Calculations on a two-dimensional crystal of TlGaGe2Te2 (R3m, no. 160) (1 monolayer) with PBE+D3(BJ) (remark: doubtful) yield a work function φ of 4.99 eV.

With DFT-PBEsol, we obtain for pyrite iridium(IV) oxide (110) (6.9 Å slab) a work function φ of 5.28 eV.

With DFT-PBEsol, we obtain for the (101) facet of Zn-In compound ZnIn2 (I4/mcm, no. 140) (4.2 Å slab) a work function φ of 4.10 eV.

Calculations on Nb2CN (11-20) (P3m1, no. 156) (6.5 Å slab) with DFT-PBE yield a work function φ of 3.76 eV.

With SCAN, we obtain for Cd_Bi in a sheet of SnBiSbSe4 (1/4 substitution) (remark: doubtful) a work function φ of 5.71 eV.

Calculations on the (100) surface of CeCu2Ge2 (I4/mmm) (4.1 Å film) with DFT-PBEsol yield a work function φ of 4.04 eV.

With PBE+rVV10L, we obtain for palladium (110) (Fm-3m, no. 225) (5.5 Å slab) a work function φ of 5.06 eV. Measurements on the (110) surface of Pd (Fm-3m) find a work function of 5.2 eV ((110) face).

With DFT-PBEsol, we obtain for FeSi-type rhenium monosilicide (001) (4.8 Å slab) a work function φ of 4.89 eV.

With PBE+D3(BJ), we obtain for a two-dimensional crystal of zirconium tantalum sulfide ZrTaS4 (P2/m, no. 10) (N = 2 layers) a work function φ of 5.25 eV.

Calculations on a (001) surface slab of manganese monoselenide (thickness ≈ 8 Å, Zn substituted for the outermost Mn) with DFT-PBE yield a work function φ of 4.54 eV.

With DFT-PBEsol, we obtain for half-Heusler ScAuSn (110) (9.1 Å slab) a work function φ of 4.15 eV.

Calculations on the (11-20) facet of hafnium molybdenum nitride HfMoN2 (P-6m2, no. 187) (5.9 Å slab) with DFT-PBEsol yield a work function φ of 3.97 eV.

With DFT-PBEsol, we obtain for α-zirconium monosilicide (010) (3.8 Å slab) a work function φ of 3.91 eV.

Calculations on Sb substituting for Te (3-fold site) in a sheet of GeBi2Te4 (1 in 16) with DFT-PBE (remark: doubtful) yield a work function φ of 5.22 eV.

With revPBE, we obtain for Pt2GeSi (100) (Pmma, no. 51) (9.9 Å slab) a work function φ of 4.63 eV.

Calculations on rock-salt hafnium(IV) carbide (001) (7.0 Å slab) with DFT-PBEsol yield a work function φ of 3.94 eV. As measured, HfC (Fm-3m) has a work function of 3.47 eV (298 K).

With DFT-PBE, we obtain for the (001) surface of Ni2PdSb4 (C2/m) (10.6 Å film) a work function φ of 4.50 eV.

With DFT-PBEsol, we obtain for the (010) facet of platinum nickel silicide PtNiSi2 (Pmn2_1, no. 31) (10.8 Å slab) a work function φ of 4.93 eV.

With DFT-PBE, we obtain for the (100) facet of iridium palladium silicide IrPdSi2 (Pmn2_1, no. 31) (3.5 Å slab) a work function φ of 4.64 eV.

With DFT-PBE, we obtain for the (100) facet of tungsten molybdenum silicide WMoSi4 (C2/m, no. 12) (7.8 Å slab) a work function φ of 4.45 eV.

With DFT (LDA), we obtain for a two-dimensional crystal of titanium tin selenide TiSnSe4 (P2/m, no. 10) (N = 2 layers) a work function φ of 5.93 eV.